Simulation summary

Compound; Symmetry; Functional; Remark; Result; observed
HoMoN2; #62; DFT-r2SCAN; "without scattering by electrons; metallic, and in good metals electrons carry most of the heat; the lattice part leaves out scattering by electrons, so may be too high"; "BTE-calculated LTC along the a axis at 300 K using r2SCAN 18.70 W/mK; b-axis κ_l at T = 300 K obtained by solving the BTE with the r²SCAN functional 32.75 W/mK; phonon thermal conductivity along the c axis at 300 K from r2SCAN Boltzmann transport calculations 16.01 W/mK; direction-averaged phonon thermal conductivity of the isotopically pure crystal at 300 K from the Boltzmann transport equation with r2SCAN 23.58 W/mK; largest eigenvalue of κ_lat (r2SCAN, phonon BTE, T = 300 K) 32.75 W/mK"; -
Na4CrO5; #79; DFT-r2SCAN; -; "BTE-calculated LTC along the a axis at 300 K using r2SCAN 3.18 W/mK; b-axis κ_l at T = 300 K obtained by solving the BTE with the r²SCAN functional 3.18 W/mK; phonon thermal conductivity along the c axis at 300 K from r2SCAN Boltzmann transport calculations 2.67 W/mK; phonon mean free path at which the normalized cumulative κ_L reaches 0.5 (BTE with r2SCAN, T = 300 K) 14.0 nm; direction-averaged phonon thermal conductivity of the isotopically pure crystal at 300 K from the Boltzmann transport equation with r2SCAN 3.02 W/mK; 4-phonon to total scattering rate ratio for heat-carrying modes (phonon BTE, r2SCAN, 300 K) 13.5 %"; -
Lu3InS6; #36; r2SCAN+rVV10; -; "BTE-calculated LTC along the a axis at 300 K using r2SCAN 2.75 W/mK; b-axis κ_l at T = 300 K obtained by solving the BTE with the r²SCAN functional 2.20 W/mK; phonon thermal conductivity along the c axis at 300 K from r2SCAN Boltzmann transport calculations 3.38 W/mK; phonon mean free path at which the normalized cumulative κ_L reaches 0.5 (BTE with r2SCAN, T = 300 K) 49.8 nm; direction-averaged phonon thermal conductivity of the isotopically pure crystal at 300 K from the Boltzmann transport equation with r2SCAN 2.78 W/mK; 4-phonon to total scattering rate ratio for heat-carrying modes (phonon BTE, r2SCAN, 300 K) 5.9 %"; -
CuHgInTe3; #8; DFT-r2SCAN; without scattering by electrons; "BTE-calculated LTC along the a axis at 300 K using r2SCAN 1.63 W/mK; b-axis κ_l at T = 300 K obtained by solving the BTE with the r²SCAN functional 1.94 W/mK; phonon thermal conductivity along the c axis at 300 K from r2SCAN Boltzmann transport calculations 1.59 W/mK; direction-averaged phonon thermal conductivity of the isotopically pure crystal at 300 K from the Boltzmann transport equation with r2SCAN 1.69 W/mK; largest eigenvalue of κ_lat (r2SCAN, phonon BTE, T = 300 K) 1.94 W/mK"; -
Na4Ge2Te5; P-1; DFT-r2SCAN; -; "BTE-calculated LTC along the a axis at 300 K using r2SCAN 0.48 W/mK; b-axis κ_l at T = 300 K obtained by solving the BTE with the r²SCAN functional 0.60 W/mK; phonon thermal conductivity along the c axis at 300 K from r2SCAN Boltzmann transport calculations 0.58 W/mK; phonon mean free path at which the normalized cumulative κ_L reaches 0.5 (BTE with r2SCAN, T = 300 K) 20.6 nm; direction-averaged phonon thermal conductivity of the isotopically pure crystal at 300 K from the Boltzmann transport equation with r2SCAN 0.54 W/mK; 4-phonon to total scattering rate ratio for heat-carrying modes (phonon BTE, r2SCAN, 300 K) 13.9 %"; -
YAgTe2; #113; r2SCAN+rVV10; -; "BTE-calculated LTC along the a axis at 300 K using r2SCAN 1.13 W/mK; b-axis κ_l at T = 300 K obtained by solving the BTE with the r²SCAN functional 1.13 W/mK; phonon thermal conductivity along the c axis at 300 K from r2SCAN Boltzmann transport calculations 1.13 W/mK; phonon mean free path at which the normalized cumulative κ_L reaches 0.5 (BTE with r2SCAN, T = 300 K) 20.2 nm; direction-averaged phonon thermal conductivity of the isotopically pure crystal at 300 K from the Boltzmann transport equation with r2SCAN 1.13 W/mK; 4-phonon to total scattering rate ratio for heat-carrying modes (phonon BTE, r2SCAN, 300 K) 13.3 %"; -
ZnAl4As4Se; R3m; r2SCAN+rVV10; -; "BTE-calculated LTC along the a axis at 300 K using r2SCAN 29.07 W/mK; b-axis κ_l at T = 300 K obtained by solving the BTE with the r²SCAN functional 29.07 W/mK; phonon thermal conductivity along the c axis at 300 K from r2SCAN Boltzmann transport calculations 14.81 W/mK; phonon mean free path at which the normalized cumulative κ_L reaches 0.5 (BTE with r2SCAN, T = 300 K) 114.7 nm; direction-averaged phonon thermal conductivity of the isotopically pure crystal at 300 K from the Boltzmann transport equation with r2SCAN 24.78 W/mK; 4-phonon to total scattering rate ratio for heat-carrying modes (phonon BTE, r2SCAN, 300 K) 13.5 %"; -
YTiSbO6; #149; DFT-r2SCAN; -; "BTE-calculated LTC along the a axis at 300 K using r2SCAN 9.42 W/mK; b-axis κ_l at T = 300 K obtained by solving the BTE with the r²SCAN functional 9.42 W/mK; phonon thermal conductivity along the c axis at 300 K from r2SCAN Boltzmann transport calculations 7.43 W/mK; phonon mean free path at which the normalized cumulative κ_L reaches 0.5 (BTE with r2SCAN, T = 300 K) 41.3 nm; direction-averaged phonon thermal conductivity of the isotopically pure crystal at 300 K from the Boltzmann transport equation with r2SCAN 8.78 W/mK; 4-phonon to total scattering rate ratio for heat-carrying modes (phonon BTE, r2SCAN, 300 K) 3.0 %"; -
MgHg2CdS4; #121; DFT-r2SCAN; -; "BTE-calculated LTC along the a axis at 300 K using r2SCAN 1.25 W/mK; b-axis κ_l at T = 300 K obtained by solving the BTE with the r²SCAN functional 1.25 W/mK; phonon thermal conductivity along the c axis at 300 K from r2SCAN Boltzmann transport calculations 0.69 W/mK; phonon mean free path at which the normalized cumulative κ_L reaches 0.5 (BTE with r2SCAN, T = 300 K) 8.0 nm; direction-averaged phonon thermal conductivity of the isotopically pure crystal at 300 K from the Boltzmann transport equation with r2SCAN 1.08 W/mK; 4-phonon to total scattering rate ratio for heat-carrying modes (phonon BTE, r2SCAN, 300 K) 35.6 %"; -
Sr2Hf7O16; #148; DFT-r2SCAN; -; "BTE-calculated LTC along the a axis at 300 K using r2SCAN 5.39 W/mK; b-axis κ_l at T = 300 K obtained by solving the BTE with the r²SCAN functional 5.39 W/mK; phonon thermal conductivity along the c axis at 300 K from r2SCAN Boltzmann transport calculations 6.62 W/mK; phonon mean free path at which the normalized cumulative κ_L reaches 0.5 (BTE with r2SCAN, T = 300 K) 41.8 nm; direction-averaged phonon thermal conductivity of the isotopically pure crystal at 300 K from the Boltzmann transport equation with r2SCAN 5.80 W/mK; 4-phonon to total scattering rate ratio for heat-carrying modes (phonon BTE, r2SCAN, 300 K) 5.3 %"; -
Sr3AsP2; P-62m; DFT-r2SCAN; -; "BTE-calculated LTC along the a axis at 300 K using r2SCAN 3.65 W/mK; b-axis κ_l at T = 300 K obtained by solving the BTE with the r²SCAN functional 3.65 W/mK; phonon thermal conductivity along the c axis at 300 K from r2SCAN Boltzmann transport calculations 3.80 W/mK; phonon mean free path at which the normalized cumulative κ_L reaches 0.5 (BTE with r2SCAN, T = 300 K) 35.8 nm; direction-averaged phonon thermal conductivity of the isotopically pure crystal at 300 K from the Boltzmann transport equation with r2SCAN 3.71 W/mK; 4-phonon to total scattering rate ratio for heat-carrying modes (phonon BTE, r2SCAN, 300 K) 5.9 %"; -
Ag6Pb3ZnFe2S12; #82; DFT-r2SCAN; "without scattering by electrons or spins; metallic, and in good metals electrons carry most of the heat; the lattice part leaves out scattering by electrons, so may be too high"; "BTE-calculated LTC along the a axis at 300 K using r2SCAN 0.74 W/mK; b-axis κ_l at T = 300 K obtained by solving the BTE with the r²SCAN functional 0.74 W/mK; phonon thermal conductivity along the c axis at 300 K from r2SCAN Boltzmann transport calculations 0.62 W/mK; direction-averaged phonon thermal conductivity of the isotopically pure crystal at 300 K from the Boltzmann transport equation with r2SCAN 0.70 W/mK; largest eigenvalue of κ_lat (r2SCAN, phonon BTE, T = 300 K) 0.74 W/mK"; -
Ag2HgSnTe3S; #8; r2SCAN+rVV10; -; "BTE-calculated LTC along the a axis at 300 K using r2SCAN 0.38 W/mK; b-axis κ_l at T = 300 K obtained by solving the BTE with the r²SCAN functional 0.41 W/mK; phonon thermal conductivity along the c axis at 300 K from r2SCAN Boltzmann transport calculations 0.39 W/mK; phonon mean free path at which the normalized cumulative κ_L reaches 0.5 (BTE with r2SCAN, T = 300 K) 20.4 nm; direction-averaged phonon thermal conductivity of the isotopically pure crystal at 300 K from the Boltzmann transport equation with r2SCAN 0.39 W/mK; 4-phonon to total scattering rate ratio for heat-carrying modes (phonon BTE, r2SCAN, 300 K) 38.3 %"; -
chalcopyrite copper gallium ditelluride; -; DFT-r2SCAN; -; "BTE-calculated LTC along the a axis at 300 K using r2SCAN 11.84 W/mK; b-axis κ_l at T = 300 K obtained by solving the BTE with the r²SCAN functional 11.84 W/mK; phonon thermal conductivity along the c axis at 300 K from r2SCAN Boltzmann transport calculations 11.81 W/mK; phonon mean free path at which the normalized cumulative κ_L reaches 0.5 (BTE with r2SCAN, T = 300 K) 173.5 nm; direction-averaged phonon thermal conductivity of the isotopically pure crystal at 300 K from the Boltzmann transport equation with r2SCAN 12.08 W/mK; 4-phonon to total scattering rate ratio for heat-carrying modes (phonon BTE, r2SCAN, 300 K) 15.0 %"; thermal conductivity 0.064 W/(cm K), or 6.4 W/(m K) (chalcopyrite), thermal conductivity 7.4 W/(m K) (300 K)
AgCuAl2Te2Se2; #5; r2SCAN+rVV10; -; "BTE-calculated LTC along the a axis at 300 K using r2SCAN 1.80 W/mK; b-axis κ_l at T = 300 K obtained by solving the BTE with the r²SCAN functional 1.52 W/mK; phonon thermal conductivity along the c axis at 300 K from r2SCAN Boltzmann transport calculations 1.98 W/mK; phonon mean free path at which the normalized cumulative κ_L reaches 0.5 (BTE with r2SCAN, T = 300 K) 56.1 nm; direction-averaged phonon thermal conductivity of the isotopically pure crystal at 300 K from the Boltzmann transport equation with r2SCAN 1.84 W/mK; 4-phonon to total scattering rate ratio for heat-carrying modes (phonon BTE, r2SCAN, 300 K) 21.7 %"; -
trigermanium tetranitride (Ge3N4); #159; DFT-r2SCAN; -; "BTE-calculated LTC along the a axis at 300 K using r2SCAN 38.85 W/mK; b-axis κ_l at T = 300 K obtained by solving the BTE with the r²SCAN functional 38.85 W/mK; phonon thermal conductivity along the c axis at 300 K from r2SCAN Boltzmann transport calculations 59.02 W/mK; phonon mean free path at which the normalized cumulative κ_L reaches 0.5 (BTE with r2SCAN, T = 300 K) 348.2 nm; direction-averaged phonon thermal conductivity of the isotopically pure crystal at 300 K from the Boltzmann transport equation with r2SCAN 49.62 W/mK; 4-phonon to total scattering rate ratio for heat-carrying modes (phonon BTE, r2SCAN, 300 K) 2.9 %"; -
ZnAs2; P21/c; r2SCAN+rVV10; -; "BTE-calculated LTC along the a axis at 300 K using r2SCAN 10.12 W/mK; b-axis κ_l at T = 300 K obtained by solving the BTE with the r²SCAN functional 9.33 W/mK; phonon thermal conductivity along the c axis at 300 K from r2SCAN Boltzmann transport calculations 12.84 W/mK; phonon mean free path at which the normalized cumulative κ_L reaches 0.5 (BTE with r2SCAN, T = 300 K) 201.9 nm; direction-averaged phonon thermal conductivity of the isotopically pure crystal at 300 K from the Boltzmann transport equation with r2SCAN 10.84 W/mK; 4-phonon to total scattering rate ratio for heat-carrying modes (phonon BTE, r2SCAN, 300 K) 7.6 %"; -
ordered Hg0.2Cd0.8Te; #160; r2SCAN+rVV10; -; "BTE-calculated LTC along the a axis at 300 K using r2SCAN 1.53 W/mK; b-axis κ_l at T = 300 K obtained by solving the BTE with the r²SCAN functional 1.53 W/mK; phonon thermal conductivity along the c axis at 300 K from r2SCAN Boltzmann transport calculations 1.03 W/mK; phonon mean free path at which the normalized cumulative κ_L reaches 0.5 (BTE with r2SCAN, T = 300 K) 25.6 nm; direction-averaged phonon thermal conductivity of the isotopically pure crystal at 300 K from the Boltzmann transport equation with r2SCAN 1.37 W/mK; 4-phonon to total scattering rate ratio for heat-carrying modes (phonon BTE, r2SCAN, 300 K) 38.1 %"; -
CZSiS (Cu2ZnSiS4); #31; DFT-r2SCAN; -; "BTE-calculated LTC along the a axis at 300 K using r2SCAN 7.83 W/mK; b-axis κ_l at T = 300 K obtained by solving the BTE with the r²SCAN functional 6.57 W/mK; phonon thermal conductivity along the c axis at 300 K from r2SCAN Boltzmann transport calculations 8.53 W/mK; phonon mean free path at which the normalized cumulative κ_L reaches 0.5 (BTE with r2SCAN, T = 300 K) 191.1 nm; direction-averaged phonon thermal conductivity of the isotopically pure crystal at 300 K from the Boltzmann transport equation with r2SCAN 7.70 W/mK; 4-phonon to total scattering rate ratio for heat-carrying modes (phonon BTE, r2SCAN, 300 K) 12.8 %"; -
In4Se3; Pnnm; DFT-r2SCAN; -; "BTE-calculated LTC along the a axis at 300 K using r2SCAN 0.61 W/mK; b-axis κ_l at T = 300 K obtained by solving the BTE with the r²SCAN functional 0.42 W/mK; phonon thermal conductivity along the c axis at 300 K from r2SCAN Boltzmann transport calculations 1.09 W/mK; phonon mean free path at which the normalized cumulative κ_L reaches 0.5 (BTE with r2SCAN, T = 300 K) 23.8 nm; direction-averaged phonon thermal conductivity of the isotopically pure crystal at 300 K from the Boltzmann transport equation with r2SCAN 0.71 W/mK; 4-phonon to total scattering rate ratio for heat-carrying modes (phonon BTE, r2SCAN, 300 K) 18.0 %"; thermal conductivity 0.84 W/(m K) (polycrystal, 323 K, less the electrons' part, laser flash), thermal conductivity 1 W/(m K) (polycrystal, 298 K, spark plasma sintered, micron-sized grains)
MgAl2SiN4; #121; r2SCAN+rVV10; -; "BTE-calculated LTC along the a axis at 300 K using r2SCAN 127.81 W/mK; b-axis κ_l at T = 300 K obtained by solving the BTE with the r²SCAN functional 127.81 W/mK; phonon thermal conductivity along the c axis at 300 K from r2SCAN Boltzmann transport calculations 120.78 W/mK; phonon mean free path at which the normalized cumulative κ_L reaches 0.5 (BTE with r2SCAN, T = 300 K) 170.0 nm; direction-averaged phonon thermal conductivity of the isotopically pure crystal at 300 K from the Boltzmann transport equation with r2SCAN 133.82 W/mK; 4-phonon to total scattering rate ratio for heat-carrying modes (phonon BTE, r2SCAN, 300 K) 1.8 %"; -
La2GeCl2; P-3m1; r2SCAN+rVV10; -; "BTE-calculated LTC along the a axis at 300 K using r2SCAN 3.12 W/mK; b-axis κ_l at T = 300 K obtained by solving the BTE with the r²SCAN functional 3.12 W/mK; phonon thermal conductivity along the c axis at 300 K from r2SCAN Boltzmann transport calculations 1.84 W/mK; phonon mean free path at which the normalized cumulative κ_L reaches 0.5 (BTE with r2SCAN, T = 300 K) 13.9 nm; direction-averaged phonon thermal conductivity of the isotopically pure crystal at 300 K from the Boltzmann transport equation with r2SCAN 2.72 W/mK; 4-phonon to total scattering rate ratio for heat-carrying modes (phonon BTE, r2SCAN, 300 K) 11.0 %"; -
Cd2ZnTe2Se; #36; r2SCAN+rVV10; -; "BTE-calculated LTC along the a axis at 300 K using r2SCAN 3.29 W/mK; b-axis κ_l at T = 300 K obtained by solving the BTE with the r²SCAN functional 3.48 W/mK; phonon thermal conductivity along the c axis at 300 K from r2SCAN Boltzmann transport calculations 3.76 W/mK; phonon mean free path at which the normalized cumulative κ_L reaches 0.5 (BTE with r2SCAN, T = 300 K) 147.3 nm; direction-averaged phonon thermal conductivity of the isotopically pure crystal at 300 K from the Boltzmann transport equation with r2SCAN 3.54 W/mK; 4-phonon to total scattering rate ratio for heat-carrying modes (phonon BTE, r2SCAN, 300 K) 20.3 %"; -
Ca3PbSe4; #47; r2SCAN+rVV10; -; "BTE-calculated LTC along the a axis at 300 K using r2SCAN 4.52 W/mK; b-axis κ_l at T = 300 K obtained by solving the BTE with the r²SCAN functional 6.15 W/mK; phonon thermal conductivity along the c axis at 300 K from r2SCAN Boltzmann transport calculations 3.98 W/mK; phonon mean free path at which the normalized cumulative κ_L reaches 0.5 (BTE with r2SCAN, T = 300 K) 37.0 nm; direction-averaged phonon thermal conductivity of the isotopically pure crystal at 300 K from the Boltzmann transport equation with r2SCAN 4.99 W/mK; 4-phonon to total scattering rate ratio for heat-carrying modes (phonon BTE, r2SCAN, 300 K) 10.5 %"; -
indium digermanate (In2Ge2O7); #227; DFT-r2SCAN; -; "BTE-calculated LTC along the a axis at 300 K using r2SCAN 2.66 W/mK; b-axis κ_l at T = 300 K obtained by solving the BTE with the r²SCAN functional 2.66 W/mK; phonon thermal conductivity along the c axis at 300 K from r2SCAN Boltzmann transport calculations 2.66 W/mK; phonon mean free path at which the normalized cumulative κ_L reaches 0.5 (BTE with r2SCAN, T = 300 K) 6.2 nm; direction-averaged phonon thermal conductivity of the isotopically pure crystal at 300 K from the Boltzmann transport equation with r2SCAN 2.67 W/mK; 4-phonon to total scattering rate ratio for heat-carrying modes (phonon BTE, r2SCAN, 300 K) 16.1 %"; -
Nd3GdAl4O12; #6; DFT-r2SCAN; without scattering by spins; "BTE-calculated LTC along the a axis at 300 K using r2SCAN 7.20 W/mK; b-axis κ_l at T = 300 K obtained by solving the BTE with the r²SCAN functional 5.69 W/mK; phonon thermal conductivity along the c axis at 300 K from r2SCAN Boltzmann transport calculations 7.40 W/mK; direction-averaged phonon thermal conductivity of the isotopically pure crystal at 300 K from the Boltzmann transport equation with r2SCAN 6.79 W/mK; largest eigenvalue of κ_lat (r2SCAN, phonon BTE, T = 300 K) 7.40 W/mK"; -
SrMo2O4(AsO4)2; #14; DFT-r2SCAN; -; "BTE-calculated LTC along the a axis at 300 K using r2SCAN 2.27 W/mK; b-axis κ_l at T = 300 K obtained by solving the BTE with the r²SCAN functional 1.13 W/mK; phonon thermal conductivity along the c axis at 300 K from r2SCAN Boltzmann transport calculations 1.48 W/mK; phonon mean free path at which the normalized cumulative κ_L reaches 0.5 (BTE with r2SCAN, T = 300 K) 6.0 nm; direction-averaged phonon thermal conductivity of the isotopically pure crystal at 300 K from the Boltzmann transport equation with r2SCAN 1.63 W/mK; 4-phonon to total scattering rate ratio for heat-carrying modes (phonon BTE, r2SCAN, 300 K) 11.6 %"; -
Cu2ZnSnTe3Se; #8; DFT-r2SCAN; without scattering by electrons; "BTE-calculated LTC along the a axis at 300 K using r2SCAN 7.88 W/mK; b-axis κ_l at T = 300 K obtained by solving the BTE with the r²SCAN functional 7.78 W/mK; phonon thermal conductivity along the c axis at 300 K from r2SCAN Boltzmann transport calculations 7.26 W/mK; direction-averaged phonon thermal conductivity of the isotopically pure crystal at 300 K from the Boltzmann transport equation with r2SCAN 7.61 W/mK; largest eigenvalue of κ_lat (r2SCAN, phonon BTE, T = 300 K) 7.90 W/mK"; -
Rb4P2Se9; C2/c; r2SCAN+rVV10; -; "BTE-calculated LTC along the a axis at 300 K using r2SCAN 0.37 W/mK; b-axis κ_l at T = 300 K obtained by solving the BTE with the r²SCAN functional 0.29 W/mK; phonon thermal conductivity along the c axis at 300 K from r2SCAN Boltzmann transport calculations 0.32 W/mK; phonon mean free path at which the normalized cumulative κ_L reaches 0.5 (BTE with r2SCAN, T = 300 K) 4.8 nm; direction-averaged phonon thermal conductivity of the isotopically pure crystal at 300 K from the Boltzmann transport equation with r2SCAN 0.33 W/mK; 4-phonon to total scattering rate ratio for heat-carrying modes (phonon BTE, r2SCAN, 300 K) 21.2 %"; -
chalcopyrite magnesium silicon diphosphide; -; DFT-r2SCAN; -; "BTE-calculated LTC along the a axis at 300 K using r2SCAN 26.58 W/mK; b-axis κ_l at T = 300 K obtained by solving the BTE with the r²SCAN functional 26.58 W/mK; phonon thermal conductivity along the c axis at 300 K from r2SCAN Boltzmann transport calculations 26.00 W/mK; phonon mean free path at which the normalized cumulative κ_L reaches 0.5 (BTE with r2SCAN, T = 300 K) 201.7 nm; direction-averaged phonon thermal conductivity of the isotopically pure crystal at 300 K from the Boltzmann transport equation with r2SCAN 27.00 W/mK; 4-phonon to total scattering rate ratio for heat-carrying modes (phonon BTE, r2SCAN, 300 K) 6.0 %"; -
Cu4TiTe4; #121; DFT-r2SCAN; -; "BTE-calculated LTC along the a axis at 300 K using r2SCAN 3.98 W/mK; b-axis κ_l at T = 300 K obtained by solving the BTE with the r²SCAN functional 3.98 W/mK; phonon thermal conductivity along the c axis at 300 K from r2SCAN Boltzmann transport calculations 3.40 W/mK; phonon mean free path at which the normalized cumulative κ_L reaches 0.5 (BTE with r2SCAN, T = 300 K) 82.6 nm; direction-averaged phonon thermal conductivity of the isotopically pure crystal at 300 K from the Boltzmann transport equation with r2SCAN 3.82 W/mK; 4-phonon to total scattering rate ratio for heat-carrying modes (phonon BTE, r2SCAN, 300 K) 10.2 %"; -
HfGeO4; I41/a; DFT-r2SCAN; -; "BTE-calculated LTC along the a axis at 300 K using r2SCAN 13.82 W/mK; b-axis κ_l at T = 300 K obtained by solving the BTE with the r²SCAN functional 13.82 W/mK; phonon thermal conductivity along the c axis at 300 K from r2SCAN Boltzmann transport calculations 9.71 W/mK; phonon mean free path at which the normalized cumulative κ_L reaches 0.5 (BTE with r2SCAN, T = 300 K) 56.9 nm; direction-averaged phonon thermal conductivity of the isotopically pure crystal at 300 K from the Boltzmann transport equation with r2SCAN 12.57 W/mK; 4-phonon to total scattering rate ratio for heat-carrying modes (phonon BTE, r2SCAN, 300 K) 2.0 %"; -